Computed values

1. orthorhombic In4 Pd1 (No. 68): DFT (PBE) density of states within about 0.2 eV of the Fermi energy 0.511 states/eV per atom
2. triclinic Al2 Ga1 In1 N6 Sc2 (No. 1): PW91 mh* (harmonic average over directions) 0.628 m_e
3. orthorhombic Ge1 Si3 (No. 63), [001] axis strained uniaxially by +1.5%: MACE-MPA-0 (machine-learned potential) volume 21.2 A^3/atom
4. trigonal Mg2 O3 Zn1 (No. 164), biaxial ε∥ = -0.75%, (0001) plane: DFT (PBEsol) (remark: without LO-TO splitting) top zone-centre optical mode 623 cm⁻¹
5. hexagonal PbSe (lead(II) selenide) (No. 194): r2SCAN meta-GGA volume 36.0 A^3/atom; vs experiment: PbSe (Fm-3m): volume 28.67 Å³/atom (298 K, diffraction)
6. trigonal Al1 B1 N2 (No. 164): TPSS density of states within about 0.2 eV of the Fermi energy 0.360 states/eV per atom
7. B2NP (P-4m2): MACE-MPA-0 (machine-learned potential) (remark: doubtful: it relaxed to a cell whose proportions differ from the given one's by over 8%) bulk modulus B 167 GPa
8. Mo2 Re2 S10 W1, sheet, +2.4% equibiaxial in-plane strain: AM05 electron affinity 4.36 eV
9. CsCl-type IrAl: r²SCAN+rVV10 Fermi velocity averaged over the Fermi surface 4.252 10⁵ m/s, Hill-averaged shear modulus GH 113.1 GPa, VRH Young's modulus 295.9 GPa, stiffness matrix element C11 359.0 GPa, stiffness matrix element C12 206.0 GPa, stiffness matrix element C44 147.0 GPa
10. orthorhombic As2 S2 Sc2 Zr1 (No. 47), biaxial ε∥ = +3%, (010) plane: rSCAN density of states within about 0.2 eV of the Fermi energy 0.380 states/eV per atom
11. Co2Ag2In3Al3 (Pm), -4.5% biaxial strain in the (001) plane, other dimensions held: vdW-DF-C09 mean in-plane stress (negative in compression) -13.79 GPa
12. MgCr4O8 (F-43m), spins ferromagnetic: DFT (PBEsol) net magnetization 0.77 μ_B/atom
13. orthorhombic Pt3 Sn2 Zn3 (No. 25), [100] axis strained uniaxially by +1%: r2SCAN meta-GGA density of states within about 0.2 eV of the Fermi energy 0.274 states/eV per atom, energy relative to the unstrained structure 0.235 meV per atom, σ (uniaxial, tension positive) 0.297 GPa
14. orthorhombic O4 Ta1 Ti1 (No. 65), biaxial ε∥ = -0.5%, (100) plane: SevenNet-0 (machine-learned potential) energy relative to the unstrained structure 0.778 meV per atom, mean in-plane stress (negative in compression) -2.191 GPa
15. TiSSe, sheet, on the lattice of SnSSe: DFT (PBE) electron affinity 5.59 eV
16. rutile nickel difluoride (No. 136): DFT (PBE) (remark: doubtful) softest optical mode frequency at q = 0 (negative if unstable) 104.3 cm⁻¹
17. La2TiO5 (Pnma): AM05 calculated minimum direct band gap 3.506 eV
18. Sr2ZrNbO6 (I4/m), -1.2% biaxial strain in the (100) plane: CHGNet 0.3.0 (machine-learned potential) volume 13.8 A^3/atom
19. orthorhombic As2 Ga1 In2 Sb1 (No. 44), biaxial ε∥ = +1.5%, (001) plane: DFT (PBE) energy relative to the unstrained structure 2.784 meV per atom, mean in-plane stress (negative in compression) 1.004 GPa
20. Re2 S1 Se3, sheet: DFT (PBEsol) density of states within about 0.2 eV of the Fermi energy 0.233 states/eV per atom
21. rhombohedral Ca1 Cl3 Hg1 (No. 161): PET-MAD-S 1.6 (machine-learned potential) (remark: without LO-TO splitting) top zone-centre optical mode 241 cm⁻¹
22. monoclinic Ge2 N4 Si1 (No. 6), [001]–[010] shear strain: +3.6%: r2SCAN meta-GGA me* 0.33 m_e
23. HfWO5 (C2), +3.6% biaxial strain in the (100) plane: MACE-MPA-0 (machine-learned potential) volume 13.3 A^3/atom
24. trigonal C1 Nb1 Sn1 V1 (No. 156), 12 GPa: DFT (PBE) calculated band gap Eg 0.00 eV